Calculated properties

## rocksalt NbN
DFT-PBE results
mean density of states in a window of roughly ±0.2 eV centred on EF: 0.460 states/eV per atom
mean Fermi speed: 8.423 10⁵ m/s
VRH shear modulus G: 135.3 GPa
Young's modulus E in the Hill approximation: 354.7 GPa
elastic modulus C11: 678.7 GPa
elastic modulus C12: 130.0 GPa
measured: shear modulus 165 GPa (Voigt average of elastic constants measured by neutron scattering), Young's modulus 400 GPa (sound velocity), C11 608 GPa (295 K, neutron scattering), C12 134 GPa (295 K, neutron scattering)

## Tl₂As₂SnS₆ (P3̄, No. 147)
DFT-PBE results
directionally averaged hole effective mass (harmonic mean): 1.127 m_0